DFT results

DFT (r2SCAN) gives triiron nitride in C222_1, no. 20 a bulk modulus of 170 GPa. Experiment gives Fe3N (P6322) a bulk modulus of 154 GPa (powder, synchrotron X-ray diffraction in a diamond anvil cell). DFT (r2SCAN) gives the (100) surface of SrGeN2 in P21/c an ionization energy of 2.85 eV. DFT (r2SCAN) gives the (100) surface of Mg2RuO4 in Fd-3m a surface energy of 1.04 J/m2. Boltzmann equation in r²SCAN gives Be7N6Si in P-4m2, no. 115 (temperature: 300) a mean lattice thermal conductivity in r2SCAN at 300 K of 28.5 W/(m K), a lattice thermal conductivity in its worst direction at 300 K by the Boltzmann equation in r2SCAN of 12.71 W/(m K), a ratio of the best direction's lattice thermal conductivity to the worst's at 300 K by the Boltzmann equation in r2SCAN of 2.86, a mean width of the phonons, as a share of their frequency, at 300 K by the Boltzmann equation in r2SCAN of 0.95 % and a share of the lattice thermal conductivity that is tunnelling between modes at 300 K by the Boltzmann equation in r2SCAN of 3.10 %. r²SCAN+rVV10 predicts that a (101)-oriented oxygen monofluoride surface in C2/c, no. 15 has a surface energy of 0.13 J/m2. DFT (r2SCAN) gives ordered Zr0.5Ti0.5O2 in P2/c, no. 13 a formation energy of -3.53 eV/atom. Measurements on ZrTiO4 (Pbcn) find a formation enthalpy of -2024.1 kJ/mol (298 K). DFT (r2SCAN) gives B16CaDy3Mn4 in Pm, no. 6 a volume of 9.6 Å³/atom. r²SCAN+rVV10 gives a (011)-oriented ordered Cs2CdGe0.5Si0.5Te4 surface in Pca2_1, no. 29 (remark: perhaps lowered by a distortion) a surface energy of 0.34 J/m2. DFT (r2SCAN) gives Ag2BaMg3 in P6/mmm, no. 191 a density of 4.62 g/cm³, an energy above competing phases of 6 meV/atom, a cohesive energy of 2.35 eV/atom and a states at Fermi level of 0.52 per eV per atom. DFT (r2SCAN) gives Cu4SnZn3 in Im-3m, no. 229 a net magnetic moment of 0.00 μB/atom. hybrid DFT (HSE06) gives BeLi2S2 in I-42d, no. 122 a calculated band gap of 4.64 eV. DFT (r2SCAN) gives NaB3C in Pnma a net magnetic moment of 0.00 μB/atom. DFT (r2SCAN) gives CsO6Sc2Ta in R-3, no. 148 a calculated band gap of 4.72 eV. DFT (r2SCAN) predicts that a (001)-oriented ordered Sr2MgW0.6Mo0.4O6 surface in I4/m, no. 87 has a surface energy of 1.23 J/m2. DFT (PBEsol) predicts that BiGaH2HfTi5 in P4/mmm, no. 123 has a shear modulus of 29 GPa and a Young's modulus of 82 GPa. r²SCAN+rVV10 gives zirconium triiodide in Pmmn, no. 59 a net magnetic moment of 0.00 μB/atom. r²SCAN+U predicts that Mn4O15Sr7 in I4/mmm, no. 139 has a formation energy of -2.68 eV/atom. DFT (r2SCAN) gives Rb5SnP3 in Pnma an electronic permittivity by r2SCAN of 4.98. DFT (r2SCAN) gives Au2InSb in Pm, no. 6 a density of 11.85 g/cm³, an energy above competing phases of 43 meV/atom, a cohesive energy of 3.07 eV/atom and a states at Fermi level of 0.39 per eV per atom. r²SCAN+rVV10 predicts that Nb2SbTe6Ti in Fmm2, no. 42 has a net magnetic moment of 0.00 μB/atom. DFT (r2SCAN) predicts that FePd3 in P6_3/mmc, no. 194 has a net magnetic moment of 1.08 μB/atom. In experiments on FePd3 (Pm-3m), the saturation moment per atom is 1.147 μB (experimental moment per unit cell). DFT (r2SCAN) gives BiLaO2Te in Cmcm, no. 63 a volume of 21.4 Å³/atom. r²SCAN+U gives BaW2O6 in C2/m (remark: without scattering by spins) a lattice thermal conductivity along a at 300 K by the Boltzmann equation in r2SCAN+U of 4.01 W/(m K), a lattice thermal conductivity along b at 300 K by the Boltzmann equation in r2SCAN+U of 4.38 W/(m K), a lattice thermal conductivity along c at 300 K by the Boltzmann equation in r2SCAN+U of 2.21 W/(m K), a lattice thermal conductivity in its best direction at 300 K by the Boltzmann equation in r2SCAN+U of 4.38 W/(m K) and a mean lattice thermal conductivity with one isotope of each element at 300 K by the Boltzmann equation in r2SCAN+U of 3.55 W/(m K). DFT (r2SCAN) gives Ca2N11Si6Ta in P4bm, no. 100 a calculated band gap of 1.92 eV. HSE06 with spin-orbit coupling where it matters, at 300 K gives Li2O3Ti2 in R-3m, no. 166 a density-of-states mass of the holes in HSE06 of 0.57 mₑ. DD-r²SCANH with spin-orbit coupling predicts that KSeTl in P2_1/m, no. 11 has a calculated band gap of 2.42 eV. DFT (r2SCAN) gives a (100)-oriented AuCs12Li5O24Ta6 surface in Cm, no. 8 a surface energy of 0.16 J/m2. B3LYP gives Al3B2Li5Te10 in I-4, no. 82 an electronic permittivity of 5.85, a lowest optical vibration at Γ of 46 cm⁻¹ and a highest vibration at Γ, with the longitudinal shift of 498 cm⁻¹. DFT (r2SCAN) gives a (100)-oriented CaLa2Se4 surface in I-42d, no. 122 (remark: may be polar) a surface energy of 0.90 J/m2. DFT (r2SCAN) gives LiSnSb in P4/nmm a width of the hyperbolic range of photon energy of 0.00 eV, a chroma C* of 2, a lightness L* of 92, a redness a* of 0.00, a yellowness b* of 1 and a share of sunlight that a flat surface absorbs of 21 %. DFT (r2SCAN) gives BaO4TlV in Pnma, no. 62 a net magnetic moment of 0.00 μB/atom. HSE06+D3 predicts that ClGaSe in Pmn2_1, no. 31 has a formation energy of -1.00 eV/atom.